Calculated properties

Formula & Space group & System & Theory & Remark & Result & measured \\
\hline
HfNbCN(112̄0) & R3m, rhombohedral & 8.0 Å slab & GGA-PBEsol & doubtful & D(E) averaged from about 0.2 eV below to about 0.2 eV above EF 0.406 states/eV per atom & - \\
Mg₃Cd & - & (111) surface slab, approx. thickness 8 Å, Hg instead of the outermost Cd & revPBE & doubtful & D(E) averaged from about 0.2 eV below to about 0.2 eV above EF 0.510 states/eV per atom & - \\
Co2NiSi6 & I4/mmm & - & GGA-PBEsol & - & D(E) averaged from about 0.2 eV below to about 0.2 eV above EF 0.241 states/eV per atom & - \\
ZrTa2C3 & P-3m1 & (10-10) surface, 8.4 Å film & WC & - & D(E) averaged from about 0.2 eV below to about 0.2 eV above EF 0.330 states/eV per atom & - \\
TaPbSe2 & P-6m2 & (11-20) surface, 3.4 Å film & GGA-PBE & doubtful & D(E) averaged from about 0.2 eV below to about 0.2 eV above EF 0.584 states/eV per atom & - \\
2H-TaS₂ & - & 2D sheet, 4-layer & r2SCAN+rVV10 & - & D(E) averaged from about 0.2 eV below to about 0.2 eV above EF 0.754 states/eV per atom & - \\
V₂AlC MAX phase(101̄0) & P6₃/mmc, hexagonal & 7.6 Å slab & GGA-PBE & - & D(E) averaged from about 0.2 eV below to about 0.2 eV above EF 0.925 states/eV per atom & - \\
T′-Nd2CuO4 & I4/mmm & - & GGA-PBE & - & D(E) averaged from about 0.2 eV below to about 0.2 eV above EF 1.428 states/eV per atom; spin polarization around the Fermi energy 94.40 %; highest spin moment of any atom 2.793 Bohr magnetons & ordered moment = 1.3 μB (for Nd, 0.4 K, neutron diffraction) \\